Computed values

Compound; Symmetry; Case; Theory; Remark; Result; experiment
B2 IrAl; -; neutral vacant aluminum site, 32-atom cell, Al-rich; AM05; doubtful: it includes the strain energy of another functional's geometry; formation enthalpy 2.24 eV; -
InAl₂GaO₆; Cm, monoclinic; -; DFT (PBE); -; hole conductivity effective mass (directional harmonic mean) 3.248 m_e; -
WMoS₂Se₂; Pm, monoclinic; 2D form, 3 layers; vdW-DF-cx; -; calculated min. direct gap 0.298 eV; WMoS2Se2 (alloy, P63/mmc): optical gap 1.74 eV (nanostructure, UV-Vis absorbance)
(110)-oriented chalcopyrite AgGaS₂ surface; I4̄2d, tetragonal; 6.0 Å film; revPBE; -; calculated min. direct gap 1.897 eV; bulk AgGaS2 (chalcopyrite, I-42d): band gap 2.76 eV
K₃Ta₂NbO₉; P4/mmm, tetragonal; neutral vacant oxygen site (site 2 of 4), 30-atom cell, from the pure elements; DFT (PBEsol); -; formation enthalpy 5.60 eV; -
GaAlBAs₃; P3m1, trigonal; zinc on the gallium site, 1 in 9; r2SCAN meta-GGA; -; ΔE_sub 0.69 eV; -
Ag5Zn8; I-43m; Cd substituting for Zn (12-fold site), 1 in 16; DFT (PBEsol); -; "unit-cell edge length a 9.275 Å; avg. dopant–NN distance (12 neighbors) 2.874 Å; relative variation of the volume per atom 1.565 %"; -
rock-salt InN; Fm-3m; (001) surface, 20.9 Å film; DFT (PBEsol); -; "avg. NN distance r_NN 2.311 Å; slab thickness between the outermost nuclei 18.54 Å; shortest interatomic contact 2.297 Å"; -
Sn2Ge6Se7S; Cm; -; PBE0@PBE; -; calculated band gap E_g 1.64 eV; -
TaRuN; P4/nmm; O substituting for N, 1 in 8; DFT (PBE); -; near-Fermi-level density of states (DOS, window half-width ≈ 0.4 eV) 0.629 states/eV per atom; -
Hf6ZrInN8; Fm-3m; -; DFT (PBEsol); -; formation energy per atom -1.62 eV per atom; -
SnC; C2/m; -; RPBE; -; near-Fermi-level density of states (DOS, window half-width ≈ 0.4 eV) 0.130 states/eV per atom; -
(110)-oriented c-BN surface; -; 12.8 Å film; DFT (PBE); -; E_vac − E_CBM 4.16 eV; BN (cubic, F-43m): electron affinity -0.3 eV
W₄S₇Se; P3m1, trigonal; chlorine on the sulfur site (site 2 of 7), 3.57% Cl; PBE+D3(BJ); -; "unit-cell edge length a 3.167 Å; lattice parameter c 24.47 Å; avg. dopant–NN distance (3 neighbors) 2.525 Å; relative variation of the volume per atom 0.003 %"; -
(010)-oriented Mg₄ZnO₅ surface; Immm, orthorhombic; 8.4 Å film; HSE06@PBE; -; calculated band gap E_g 4.49 eV; -
Rb₂N₂O₃SeS₂; Pm, monoclinic; -; DFT (PBEsol); doubtful: the cell and its end members may not have kept one structure; ΔE_mix vs. Pm Rb₂N₂O₃S₃ and Pm Rb₂N₂O₃Se₃ 20.43 meV atom⁻¹; -
RuNiGeSi; Pmn21; -; SevenNet-l3i5 (machine-learned potential); -; formation energy per atom -0.47 eV per atom; -
Ni₃Fe; I4/mmm, tetragonal; -; r²SCAN+rVV10; -; "near-Fermi-level density of states (DOS, window half-width ≈ 0.4 eV) 0.743 states/eV per atom; spin polarisation of the electronic states near the Fermi level -63.05 %; maximum site-projected spin moment 3.083 Bohr magnetons"; Fe0.25Ni0.75 (Pm-3m): ordered moment 3.1 μB (single crystal, for Fe, 300 K, atomically ordered, neutron scattering)
TiO2; Pnma; (010) surface, 5.6 Å film; DFT (PBE); -; γ_surf 0.21 J m⁻²; TiO2 (rutile, P42/mnm): mean surface energy 2.2 J/m² (calorimetry)
La₂YLuO₆; P3m1, trigonal; -; HSE06@PBE; -; calculated band gap E_g 6.04 eV; -
zinc-blende GaAs; -; -; HSE06@PBE; -; calculated min. direct gap 0.775 eV; band gap 1.43 eV (sphalerite, at Γ)
AlB2N3; Amm2; -; r²SCAN+rVV10; -; "mass density 2.532 g/cm³; avg. NN distance r_NN 1.513 Å; unit-cell edge length a 6.260 Å; b-axis lattice constant 8.116 Å; lattice parameter c 4.679 Å; mean bond length at the B site for 3-fold coordination 1.462 Å"; -
ZrSnS₄; P2/m, monoclinic; 2D form, 1 layer; r2SCAN meta-GGA; doubtful: it includes the strain energy of another functional's geometry; formation energy per atom -1.08 eV per atom; -
osbornite (TiN); -; (001) facet, 12.8 Å film; DFT-LDA; -; calculated band gap E_g 0.00 eV; bulk TiN (rock-salt (B1), Fm-3m): band gap 0 eV (a metal, no gap)